DFT results

rhombohedral ZnAlON in R3m, temperature: 300, grain: 20 / Boltzmann equation in PET-MAD, on a structure that the potential relaxed and DFT didn't / κl,avg (grain size 20 nm, 300 K, MLIP-BTE): 13.83 W m-1 K-1
hexagonal Nb3MoB8(11-21) slab in P6/mmm / r2SCAN / γ_surf: 1.92 J m⁻²
rhombohedral BiScS3 in R3m / r2SCAN (remark: with spin-orbit coupling) / decomposition energy (negative if stable): 72 meV per atom
cubic Ge3P4 in P-43m / DD-RSH-CAM with spin-orbit coupling / computed DD-RSH-CAM direct–fundamental gap difference Eg,dir − Eg: 0.04 eV
monoclinic ordered K0.25Na0.75BaMgGaSe4 in C2 / r2SCAN / E_form: -1.47 eV per atom
SnGeTe2 in R3m / r2SCAN / mass density: 6.08 g cm⁻³ / decomposition energy (negative if stable): 32 meV per atom / cohesion energy: 3.04 eV per atom
monoclinic Hg8Mo3O13 in P2/c / r²SCAN, of the electrons alone, at long wavelengths / linear birefringence: 0.721 / n: 2.573
monoclinic ordered Cs2Te1.5Se0.5S in Pm / r²SCAN+rVV10 / bulk modulus K: 15 GPa
trigonal MgBeBN in P-3m1 / r2SCAN / bulk modulus K: 175 GPa
NaSrCa2Nb4O12 in Pm / r2SCAN / E_form: -3.00 eV per atom
MoTe2 in R-3m / r²SCAN+rVV10 / bulk modulus K: 38 GPa; vs experimental value: MoTe2 (P63/mmc): bulk modulus 39.4 GPa (by x-ray diffraction under pressure, on a powder)
orthorhombic MoRe4B3 in Cmcm / r2SCAN / TDDFT reflectance at 58.4 nm: 41.3 % / TDDFT reflectance at 30.4 nm: 0.57 % / inverse absorption coefficient α⁻¹ at 58.4 nm from time-dependent density functional theory: 4.6 nm / inverse absorption coefficient α⁻¹ at 30.4 nm from time-dependent density functional theory: 23.3 nm
MgZnAl2Sb2Te2 in Pmn21 / r2SCAN / bulk modulus K: 48 GPa
triclinic BaS9 in P1, element: Ba / r2SCAN / r²SCAN minimum phonon wavenumber (q = 0 optical modes and cell-doubling modes): 2 cm^-1
rhombohedral LuMgFeO4 in R3m / r²SCAN+U / maximum local magnetic moment: 3.86 Bohr magnetons / volume magnetization μ0M: 0.00 T / energy by which FM order is favored over the best competing order: -169 meV per magnetic atom
orthorhombic PtGeIrAsS2 in Pca21 / Boltzmann equation in r²SCAN+rVV10 / fraction of the phonon thermal conductivity carried by interband tunneling at room temperature (r2SCAN BTE): 0.27 % / κph anisotropy ratio (max/min, 300 K, r2SCAN-BTE): 1.39 / r2SCAN BTE phonon thermal conductivity κph in the direction of poorest heat conduction at room temperature: 21.32 W m-1 K-1 / average phonon linewidth-to-frequency ratio at room temperature from the Boltzmann transport equation with r2SCAN: 0.22 % / mean κ_lat at room temperature obtained by solving the phonon Boltzmann equation with r2SCAN force constants: 26.18 W m-1 K-1 / r²SCAN+rVV10 κl,avg at room temperature and grain size d = 20 nm: 3.75 W m-1 K-1
monoclinic CsAgSiTe3 in C2/m / HSE06 / computed direct band gap: 1.30 eV
Hf4Ru7As6 in Amm2 / r2SCAN / shear modulus μ: 82 GPa / elastic modulus: 215 GPa
tetragonal SiS2 in P4/nmm / r2SCAN / volume: 27.9 A^3/atom; vs experimental value: SiS2 (I-42d): volume 21.34 Å³/atom (diffraction)
CdTe / HSE06 / computed direct band gap: 1.56 eV / bandgap calculated with spin–orbit coupling (SOC): 1.26 eV; vs experimental value: band gap 1.56 eV (0 K), band gap 1.45 eV (bulk)
cubic MgCuSn in F-43m / r²SCAN, from the optical spectrum / intraband plasma frequency: 7.10 eV
rhombohedral ErBO3(10-14) slab in R-3c / r2SCAN (remark: 4f levels left out) / E_vac − E_VBM: 6.37 eV
rhombohedral Sr2Mg2O(BO3)2 in R-3m / r²SCAN+rVV10 / total magnetic moment per atom: 0.00 μB per atom
B1 MnO / r²SCAN+U / mass density: 5.38 g cm⁻³ / decomposition energy (negative if stable): -60 meV per atom; vs experimental value: density 5.364 g/cm³ (manganosite, cubic, specific gravity)
Hg2ZnTe3 in Imm2, gap: HSE06, wavelength: 248, period: 100, width: 30, height: 150 / an index that was given by hand (remark: with an index that was given by hand) / 248 nm extinction ratio as a wire-grid polarizer: 52.0 dB / optical transmission through the wire-grid polarizer (WGP) at 248 nm: 41 % / real part of the film's complex refractive index at 248 nm: 2.76 / Im(ñ) of the film at 248 nm: 1.68
Sr2MgTeO6 in C2/m, (010) surface / r2SCAN / γ_surf: 1.37 J m⁻²
NaYMg2Cd4Te8 in P-3m1 / r²SCAN+rVV10 / E_form: -0.89 eV per atom
tetragonal CuAu2NbTe4 in P-42m / HSE06 / computed bandgap energy: 1.30 eV
monoclinic Ca2CrRe2O12(010) slab in C2/c, no spin / r2SCAN / γ_surf: 0.31 J m⁻²
orthorhombic OF2 in Aea2 / rev-vdW-DF2 / computed bandgap energy: 2.56 eV
orthorhombic Ba2La4CuPtO10 in Cmmm / r²SCAN+U / mass density: 7.42 g cm⁻³ / decomposition energy (negative if stable): 0 meV per atom
chalcopyrite AgGaS2 in I-42d / r2SCAN / total magnetic moment per atom: 0.00 μB per atom